Calculated properties

r2SCAN+rVV10 run on Cs2GeO3 (Cmcm) (remark: without LO-TO splitting) finished: highest optical phonon frequency at Γ = 842 1/cm
r2SCAN+rVV10 run on Bi4Te2O9Br2 (P4mm) (remark: without LO-TO splitting) finished: highest optical phonon frequency at Γ = 768 1/cm
r2SCAN+rVV10 run on Ba2ZrSe4 (I4/mmm) (remark: without LO-TO splitting) finished: highest optical phonon frequency at Γ = 249 1/cm
r2SCAN run on corundum-type Mg₄Ta₂O₉ (remark: without LO-TO splitting) finished: highest optical phonon frequency at Γ = 818 1/cm [measured: highest zone-centre phonon = 823 cm⁻¹ (powder, 84 K, Raman scattering)]
r2SCAN+rVV10 run on PbBi₂Si₂O₈ (#166) (remark: without LO-TO splitting) finished: highest optical phonon frequency at Γ = 896 1/cm
r2SCAN run on K2SnF6 (P31c) (remark: without LO-TO splitting) finished: highest optical phonon frequency at Γ = 578 1/cm
r2SCAN run on MgZrO3 (R3c) (remark: without LO-TO splitting) finished: highest optical phonon frequency at Γ = 739 1/cm
r2SCAN run on La₂W₃O₁₂ (#15) (remark: without LO-TO splitting) finished: highest optical phonon frequency at Γ = 960 1/cm [measured: highest zone-centre phonon = 950 cm⁻¹ (alpha, modulated scheelite-type, powder, 300 K, Raman scattering)]